Simulation summary

zirconium titanate in I4$_1$/amd by GGA-PBEsol → calculated minimum direct band gap 3.432 eV; vs expt.: ZrTiO4 (alloy, Pbcn): band gap 3.65 eV (diffuse reflectance at room temperature)